Computed values

Calculations on ZnAl$_{2}$O$_{4}$ (space group P$\bar{4}$2m) (at the lattice parameters of CdAl$_{2}$O$_{4}$) with QSGW yield a calculated smallest direct gap of 6.477 eV.
Calculations on cubic LaAlO$_{3}$ ((001) biaxial strain, ε$_{∥}$ = +2%, ε$_{⊥}$ = 0) with PBEsol+D3(BJ) yield a calculated smallest direct gap of 3.359 eV. Experiment gives unstrained LaAlO3 (perovskite, R-3c) a band gap of 5.6 eV.
Calculations on Sr$_{3}$Nb$_{2}$O$_{8}$ (space group R$\bar{3}$m) with WC yield a calculated smallest direct gap of 4.255 eV.
Calculations on ordered Mg$_{0.4}$Zn$_{0.6}$S (space group I$\bar{4}$m2) with PBEsol yield a calculated smallest direct gap of 2.440 eV.
With SCAN, we obtain for Rb$_{2}$AsGeH (space group P2$_{1}$/m) a calculated smallest direct gap of 0.528 eV.
With GW (G₀W₀@r²SCAN), we obtain for BaCaGeS4 (space group P2_1/m, no. 11) (uniaxially strained by -3% along [100]) a calculated smallest direct gap of 4.433 eV.
Calculations on MoO$_{3}$ (space group Cmcm) with HSE06 yield a calculated smallest direct gap of 1.922 eV. Measurements on MoO3 (orthorhombic alpha-MoO3, Pnma) find a smallest direct gap of 3.2 eV (nanostructure, diffuse reflectance spectroscopy).
Calculations on S (space group P21/c) (-1% biaxial strain in the (010) plane) with GW (G₀W₀@PBEsol) yield a calculated smallest direct gap of 3.502 eV.
With CAM-B3LYP, we obtain for wurtzite-stannite MgCu$_{2}$SiS$_{4}$ ((100)-plane biaxial strain: +1.5%) a calculated smallest direct gap of 5.997 eV. Experimentally, unstrained MgCu2SiS4 (orthorhombic, Pmn21) has a band gap of 3.2 eV.
With HSE06+D3(BJ), we obtain for C$_{7}$H$_{4}$Br$_{2}$O (space group P2$_{1}$/m) a calculated smallest direct gap of 3.044 eV and a hole mass (harmonic mean over directions) of 1.295 m_e.
With HSE06, we obtain for Sn2Ge3Se2Te3 (space group Imm2) (+3% uniaxial strain along [001], other dimensions held) a calculated smallest direct gap of 0.303 eV, an energy relative to the unstrained cell of 2.931 meV/atom and a uniaxial stress, positive in tension of 1.054 GPa.
Calculations on B7N3Sb2As2 (space group P1) with HSE06 yield a calculated smallest direct gap of 2.272 eV and a median energy of the optical transitions of 6.400 eV.
With r2SCAN, we obtain for YLuN$_{2}$ (space group P$\bar{3}$m1) ((0001)-plane biaxial strain: -1.2%) a calculated smallest direct gap of 0.875 eV.
With HSE06, we obtain for delafossite CuAlO2 (space group R-3m) a calculated smallest direct gap of 4.021 eV.
Calculations on SbGaO3 (space group Cm) with OFR2 yield a calculated smallest direct gap of 3.070 eV.
With mBJ, we obtain for CaPdO$_{3}$ (space group P6$_{3}$/mmc) a calculated smallest direct gap of 2.939 eV.
With PBEsol, we obtain for Ca$_{4}$Sb$_{2}$S (space group I$\bar{4}$2d) ((001)-plane biaxial strain: -0.5%) a calculated smallest direct gap of 0.971 eV.
Calculations on SnPt$_{2}$S$_{3}$Se$_{3}$ (space group P3m1) ((0001)-plane biaxial strain: -0.8%) with GW (G₀W₀@PBEsol) yield a calculated smallest direct gap of 1.626 eV.
Calculations on HfSiC$_{2}$ (space group R3m) with HSE06 yield a calculated smallest direct gap of 1.654 eV and a median energy of the optical transitions of 5.523 eV.
Calculations on Be$_{2}$Cd$_{3}$Se$_{2}$Te$_{3}$ (space group R3m) with HSEsol yield a calculated smallest direct gap of 1.315 eV.
Calculations on Cs$_{6}$O$_{2}$ClBr (space group Cmmm) (at the lattice parameters of Rb$_{6}$O$_{2}$ClBr) with v2-sregTM yield a calculated smallest direct gap of 0.879 eV.
With HISS, we obtain for Y$_{3}$Cu$_{3}$SeS$_{5}$ (space group P31m) a calculated smallest direct gap of 3.405 eV and a hole mass (harmonic mean over directions) of 0.493 m_e.
With evGW@r²SCAN, we obtain for ZrMoWO$_{8}$ (space group Cm) (under 3 GPa) a calculated smallest direct gap of 5.625 eV.
Calculations on GaSiTe$_{3}$ (space group C2/m) with HSE06+D3(BJ) yield a calculated smallest direct gap of 0.822 eV.
Calculations on Ag$_{2}$HfSe$_{3}$ (space group Cmc2$_{1}$) with HSE06 yield a calculated smallest direct gap of 1.528 eV.
Calculations on FrRb$_{2}$Ag$_{3}$Sb$_{2}$ (space group R$\bar{3}$m) with PBEsol yield a calculated smallest direct gap of 1.210 eV.
With HSE06, we obtain for Mg$_{6}$Zn$_{3}$HgS$_{2}$Te$_{8}$ (space group Cm) ((100)-plane biaxial strain: -2%) a calculated smallest direct gap of 1.295 eV, an energy relative to the unstrained cell of 5.954 meV/atom and a mean in-plane stress, positive in tension of -1.615 GPa.
Calculations on Sr4MgSe5 (space group I4/mmm) with HSE06 yield a calculated smallest direct gap of 2.892 eV.
With PBEsol, we obtain for Ga$_{7}$N$_{2}$P$_{5}$ (space group I$\bar{4}$m2) (+2.25% uniaxial strain parallel to [001]) a calculated smallest direct gap of 0.217 eV.
With WC, we obtain for LaSO (space group Cmce) (under +3.6% shear between [100] and [001]) a calculated smallest direct gap of 1.926 eV.
With BLYP, we obtain for BaPbTi$_{2}$O$_{6}$ (space group Amm2) (+2.4% strain along [010], no Poisson relaxation) a calculated smallest direct gap of 2.954 eV.
With BLYP, we obtain for CaRhO$_{6}$Br (space group P312) ((0001)-plane biaxial strain: -2.4%) a calculated smallest direct gap of 0.482 eV.